| Formula | Space group | Case | Functional | Bulk modulus [GPa] | experiment |
|---|---|---|---|---|---|
| Ca3 F3 P1 | Pm-3m | - | PBEsol | 51 | - |
| B2 AuZn | Pm-3m | - | PBEsol | 143 | bulk modulus = 131.5 GPa (single crystal, from measured elastic constants) |
| Rh | - | - | WC | 289 | bulk modulus = 270.4 GPa (298 K, isothermal) |
| Cd2ZnTe3 | I-4m2 | - | SevenNet-l3i5 (machine-learned potential) | 38 | - |
| In2GaN3 | P3m1 | - | PBEsol | 147 | - |
| As1 Ni1 V1 | F-43m | using the VNiSb cell parameters | SevenNet-l3i5 (machine-learned potential) | 96 | - |
| Ni1 Pd1 Pt1 Ru1 | Pmmm | - | PET-OMat-S (machine-learned potential) | 219 | - |
| Co1 Zn1 Zr6 | Pm-3 | - | SevenNet-0 (machine-learned potential) | 87 | - |
| B1 In1 P1 Sb1 | R3m | - | optB88-vdW | 68 | - |
| ordered Sn0.5Ge0.25Si0.25O2 | P2/m | - | MACE-MPA-0 (machine-learned potential) | 204 | - |
| Co2 Mo1 | P63/mmc | - | EAM (force field) | 174 | - |
| Mo1 O9 W2 | Cmmm | - | PBE | 172 | - |
| TiWCo4 | Pmma | - | PET-OMat-S (machine-learned potential) | 211 | - |
| Mg1 O6 Zn5 | Cm | - | rigid-ion Morse (force field) | 145 | - |
| GaBAs2 | P-4m2 | - | PBEsol | 96 | - |
| Cd2 I1 P1 | R3m | - | PET-OMat-S+D3(BJ) (machine-learned potential) | 29 | - |